Calculated properties

## RhPTe in P2_13
HSE06 results
theoretical smallest direct gap: 1.706 eV

## GaSc3N4 in Cmmm, -0.5% isotropic strain within the (010) plane
HSE06 results
theoretical smallest direct gap: 1.578 eV

## TaCu3S2Te2 in Cmm2, under 2 GPa
HSE12s results
theoretical smallest direct gap: 2.284 eV

## SnCdAg2STe3 in Cm, uniaxial [010] strain of -3%
HSE06 results
theoretical smallest direct gap: 0.421 eV

## ZnMg3S4 in R3m
HSE06 results
theoretical smallest direct gap: 3.905 eV

## SrGeN2O8 in C2/m
HSE06 results
theoretical smallest direct gap: 5.058 eV

## Al3GaPAs3 in Cm, -1% isotropic strain within the (010) plane
LDA+SOC results
theoretical smallest direct gap: 1.365 eV

## CdLu2SiO6 in R-3
PBEsol results
theoretical smallest direct gap: 3.654 eV

## GaInBP3 in P3m1, uniaxial [0001] strain of -2%
PBEsol results
theoretical smallest direct gap: 0.169 eV

## hexagonal gallium telluride, uniaxially strained by +2.4% along [1-100], zero transverse strain
r2SCAN results
theoretical smallest direct gap: 0.927 eV
measured: GaTe (P63/mmc): smallest direct gap = 1.45 eV (film, optical transmission)

## 3R-cuprous aluminate, uniaxially strained by +1.6% along [11-20], zero transverse strain
AM05 results
theoretical smallest direct gap: 2.661 eV

## B2AsSb in R3m, +2.4% isotropic strain within the (0001) plane
sX-LDA results
theoretical smallest direct gap: 1.305 eV

## InAlN2 in R-3m
DSH results
theoretical smallest direct gap: 3.613 eV
measured: Al0.5In0.5N (alloy, wurtzite, P63mc): optical gap = 2.56 eV (film, sputtered on sapphire, degenerate n-type 10^20-10^21 cm-3, Burstein-Moss shifted)

## AlZnAsS in R3m
r²SCANh results
theoretical smallest direct gap: 2.368 eV

## Al3PAsSb in Cm
CAM-B3LYP results
theoretical smallest direct gap: 4.297 eV

## PbLi2GeS4 in I-42m, uniaxial [001] strain of +1.2%
HSE06 results
theoretical smallest direct gap: 3.066 eV